Q: What does OFR2 give for intermetallic VCu₃ [Fm-3m]?
A: The near-Fermi-level density of states (DOS, window half-width ≈ 0.2 eV) is 0.555 states/eV per atom and the mean Fermi speed is 2.909 10⁵ m/s.

Q: What does GGA-PBEsol give for HfAu5Zn4 [P4/mmm] (+2% biaxial strain in the (001) plane)?
A: The near-Fermi-level density of states (DOS, window half-width ≈ 0.2 eV) is 0.400 states/eV per atom and the average in-plane stress (σ_xx + σ_yy)/2 (tensile > 0) is 1.509 GPa.

Task: estimate the MVS result for C49 zirconium disilicide.
Answer: near-Fermi-level density of states (DOS, window half-width ≈ 0.2 eV) 0.221 states/eV per atom

Task: estimate the SCAN result for cadmium monoxide (CdO) [Fm-3m] (-4.5% uniaxial strain along [001]).
Answer: near-Fermi-level density of states (DOS, window half-width ≈ 0.2 eV) 0.062 states/eV per atom, strain-induced change in total energy 13.95 meV per atom and applied uniaxial stress (σ > 0 for tension) -8.133 GPa

Task: estimate the GGA-PBEsol result for intermetallic NbW₂AgAl₅ [C2] (+0.5% biaxial strain in the (100) plane) (remark: doubtful: it relaxed to a cell whose proportions differ from the given one's by over 8%).
Answer: near-Fermi-level density of states (DOS, window half-width ≈ 0.2 eV) 0.539 states/eV per atom, strain-induced change in total energy 0.413 meV per atom and average in-plane stress (σ_xx + σ_yy)/2 (tensile > 0) 0.880 GPa

Task: estimate the optB88-vdW result for Hf2ScN [P63/mmc].
Answer: near-Fermi-level density of states (DOS, window half-width ≈ 0.2 eV) 1.030 states/eV per atom

Q: What does LDA give for the yttrium manganese iron germanide YMnFeGe₂ [I-4m2] (+1.5% biaxial strain in the (001) plane, other dimensions held)?
A: The near-Fermi-level density of states (DOS, window half-width ≈ 0.2 eV) is 0.509 states/eV per atom, the DOS spin polarization near E_F is -15.99 %, the largest local magnetic moment (spin contribution) is 2.159 Bohr magnetons, the MAE per atom (> 0 for easy axis) is 0.091 meV per atom, the MAE per unit volume (positive for easy-axis anisotropy) is 0.924 MJ/m³ and the orbital moment of the most magnetic element is 0.029 Bohr magnetons.

Q: What does r2SCAN+SOC give for the titanium yttrium nitride Ti₆Y₂N [P-3m1] (remark: doubtful: the average over energy may be far from the value at the Fermi level itself, and can even change the other way)?
A: The near-Fermi-level density of states (DOS, window half-width ≈ 0.2 eV) is 1.019 states/eV per atom.

Q: What does optB86b-vdW give for intermetallic NiIr₇ [I4/mmm]?
A: The near-Fermi-level density of states (DOS, window half-width ≈ 0.2 eV) is 1.217 states/eV per atom.

Task: estimate the GGA-PBEsol result for the lutetium manganese germanide LuMn₂Ge₂ [I4/mmm].
Answer: near-Fermi-level density of states (DOS, window half-width ≈ 0.2 eV) 0.545 states/eV per atom, DOS spin polarization near E_F -21.30 % and largest local magnetic moment (spin contribution) 1.995 Bohr magnetons
In experiments on LuMn2Ge2 (I4/mmm), the ordered moment is 2.32 μB (polycrystal, for Mn, 2 K, neutron powder diffraction).

Task: estimate the OFR2 result for intermetallic Mg₃Y₃PtCu₂ [P-62m] (at 4 GPa).
Answer: near-Fermi-level density of states (DOS, window half-width ≈ 0.2 eV) 0.970 states/eV per atom

Task: estimate the r²SCAN result for CsCl-type RuTi (+1.5% uniaxial strain along [111]).
Answer: near-Fermi-level density of states (DOS, window half-width ≈ 0.2 eV) 0.223 states/eV per atom, mean Fermi speed 7.389 10⁵ m/s, strain-induced change in total energy 2.243 meV per atom and applied uniaxial stress (σ > 0 for tension) 3.470 GPa